Calculated properties

GeO2 (Ama2, orthorhombic)
functional: HSE06+BSE
binding energy of the lowest zero-momentum exciton: 1.091 eV
BSE refractive index at 589 nm: 1.705
measured: GeO2 (amorphous): refractive index 1.608 (at 589 nm, 293 K)

LaScO3 (R-3), on the lattice of LaLuO3
functional: HSE06+BSE
remark: doubtful
binding energy of the lowest zero-momentum exciton: 0.655 eV
E_opt (first bright exciton): 4.937 eV
BSE refractive index at 589 nm: 2.154
measured: LaScO3 (Pnma): refractive index 2.15 (film, ellipsometry at 400 nm)

LiNbO3-type LiO3Ta, uniaxial strain ε = -3% along [0001]
functional: HSE06+BSE
binding energy of the lowest zero-momentum exciton: 0.588 eV
E_opt (first bright exciton): 4.443 eV
BSE refractive index at 589 nm: 2.381
measured: unstrained LiO3Ta (R3c): refractive index 2.18 (at 633 nm, zero field)

beta-cristobalite O2Si (I-42d, tetragonal), biaxial ε_∥ = +4.5%, (110) plane
functional: G0W0+BSE
binding energy of the lowest zero-momentum exciton: 1.415 eV
BSE refractive index at 589 nm: 1.479
measured: unstrained O2Si (α-quartz, P3121): exciton binding energy 0.6 eV (single crystal, approximate, absorption edge minus first exciton peak), refractive index 1.5442 (at 589.2 nm)

HfLi2Rb2Se4 (C222, orthorhombic)
functional: G0W0+BSE
binding energy of the lowest zero-momentum exciton: 0.870 eV
BSE refractive index at 589 nm: 2.150

InNbO4 (Pnc2, orthorhombic), biaxial ε_∥ = +1.2%, (001) plane
functional: HSE06+BSE
binding energy of the lowest zero-momentum exciton: 0.497 eV
BSE refractive index at 589 nm: 2.341

AuBa2LuO6 (Fm-3m, cubic)
functional: HSE06+BSE
remark: doubtful
binding energy of the lowest zero-momentum exciton: 0.883 eV

KLiMoO4 (I-4, tetragonal), with the lattice vectors of LiAgMoO4
functional: HSE06+BSE
binding energy of the lowest zero-momentum exciton: 3.156 eV
E_opt (first bright exciton): 3.216 eV
BSE refractive index at 589 nm: 1.739

O6ScSr2Ta (I4/m, tetragonal)
functional: HSE06+BSE
binding energy of the lowest zero-momentum exciton: 0.713 eV
BSE refractive index at 589 nm: 2.123

RbAgSiF6 (P312)
functional: HSE06+BSE
binding energy of the lowest zero-momentum exciton: 3.139 eV

rhombohedral BN
functional: HSE06+BSE
binding energy of the lowest zero-momentum exciton: 0.832 eV
E_opt (first bright exciton): 5.196 eV
BSE refractive index at 589 nm: 2.204
measured: BN (cubic, F-43m): refractive index 2.12; BN (hexagonal, P63/mmc): exciton binding energy 130 meV

Li2NaO4V (I-42m, tetragonal)
functional: HSE06+BSE
binding energy of the lowest zero-momentum exciton: 2.496 eV
E_opt (first bright exciton): 3.426 eV
BSE refractive index at 589 nm: 1.864